First-principles data

Calculations on Si$_5$C$_3$Ge$_2$ (I-4m2) (+1.6% (001) biaxial strain) with DFT-PBEsol yield an atomic volume of 14 Å^3/atom.
With DFT-PBE, we obtain for MgCd2PAs (P3m1) (+3.6% uniaxial strain along [11-20]) an atomic volume of 22 Å^3/atom.
Calculations on Zn$_5$S$_3$Te$_2$ (I-4m2) with DFT-PBE yield an atomic volume of 24 Å^3/atom.
Calculations on IrCu$_2$ (I4/mmm) (-1.5% (110) biaxial strain) with AM05 yield an atomic volume of 12 Å^3/atom.
With DFT (r2SCAN), we obtain for Ge$_6$SSe$_3$Te$_2$ (C2/m) an atomic volume of 23 Å^3/atom.
With PET-OMat-S (machine-learned potential), we obtain for SiGe (P6$_3$/mmc) (-1.2% uniaxial strain parallel to [11-20]) an atomic volume of 22 Å^3/atom.
Calculations on hafnium zirconate (I-4m2) with DFT-PBEsol yield an atomic volume of 14 Å^3/atom.
With PET-OMAD-S (machine-learned potential), we obtain for Ag9InSnBi (P3m1) an atomic volume of 19 Å^3/atom.
With DFT-PBEsol, we obtain for Cd2Sn2S3Te (P3m1) an atomic volume of 29 Å^3/atom.
Calculations on SrAl$_2$TiO$_6$ (Imm2) (-2% (010) biaxial strain) with MACE-MPA-0 (machine-learned potential) yield an atomic volume of 10 Å^3/atom.
With DFT-PBEsol, we obtain for Mg4CGe (P4/mmm) an atomic volume of 17 Å^3/atom.
Calculations on AgLi$_2$CuS$_2$ (P-6m2) (pressure: 12 GPa) with DFT (LDA) yield an atomic volume of 13 Å^3/atom.
Experimentally, unstrained CuGaSe2 (I-42d) has a volume of 21.76 Å³/atom (293 K, diffraction). With DFT-PBEsol, we obtain for chalcopyrite CuGaSe2 (I-42d) (-1.6% biaxial strain in the (001) plane) an atomic volume of 21 Å^3/atom.
Calculations on InGaP$_2$ (P3m1) with SevenNet-0+D3(BJ) (machine-learned potential) yield an atomic volume of 23 Å^3/atom.
Calculations on Heusler Ni$_2$MnGe with CHGNet 0.3.0 (machine-learned potential) yield an atomic volume of 12 Å^3/atom.
Calculations on La$_2$CdGeO$_6$ (P4/mmm) with DFT-PBE yield an atomic volume of 14 Å^3/atom.